Simulation summary

PtRuGeSi in Pm, #6 (lattice parameters set to PtNiGeSi values) was studied in PW91, where its computed band gap equals 0.0 eV.
Within AM05, LaIn₃ in Pm3̄m, #221 is found to have a computed band gap of 0.0 eV. Experiment gives LaIn3 (Pm-3m) a band gap of 0 eV (a metal, no gap).
Within r²SCAN, GeSi11 in Cm is found to have a computed band gap of 0.6 eV.
Ba2GeO4 in Pnma was studied in PBEsol, where its computed band gap equals 4.2 eV.
Y₂Al₃BN₆ in Cm, #8 was studied in HSEsol, where its computed band gap equals 3.3 eV.
Within HSE06@PBE, SnHfSiO₆ in P2, #3 ((001) plane strained biaxially by +2%, remaining dimensions unchanged) is found to have a computed band gap of 4.9 eV.
Within HSE06, Ni₄TiSiO₈ in F4̄3m, #216 (lattice parameters set to Ni₄TiGeO₈ values) is found to have a computed band gap of 4.2 eV.
VNiCu in Imm2, #44 (+1.5% [001] uniaxial strain) was studied in r²SCAN, where its computed band gap equals 0.0 eV.
Within PBE0@PBE, B1 MgTe is found to have a computed band gap of 1.7 eV. In experiments on MgTe (phase not stated), the band gap is 3.5 eV (approximate value).
Within HSE06+D3(BJ), Rb₆OBr₄ in R3̄c, #167 is found to have a computed band gap of 2.6 eV.
Within GW (G₀W₀@PBE), WMoS₃Te in P3m1, #156 is found to have a computed band gap of 0.7 eV.
Si₂GeN₄ in P2₁/m, #11 (+2% strain along the [010] axis, no transverse cell relaxation) was studied in PBE, where its computed band gap equals 3.4 eV.
ordered PbS₀.₅Se₀.₅ in R3̄m, #166 was studied in PBE, where its computed band gap equals 0.4 eV. In the lab, PbS0.5Se0.5 (alloy, Fm-3m) shows a band gap of 0.33 eV (300 K).
Within HSE06@PBE, In₃GaSe₂S₂ in P3m1, #156 ((0001) biaxial strain, ε = -1.5%) is found to have a computed band gap of 1.6 eV.
Pb₂ZrTiO₆ in P4mm, #99 was studied in HSE06, where its computed band gap equals 3.8 eV.
Within GFN1-xTB (tight binding), a two-dimensional structure of MoSSe (in-plane strain: +2.4%, biaxial) is found to have a computed band gap of 0.9 eV.